Computed values

compound	space group	expt.	theory	calculated minimum direct band gap [eV]
LaTaN₂O	Pmc2₁	LaTaN2O (alloy, Imma): band gap = 2.0 eV (optical measurement)	PBEsol	1.384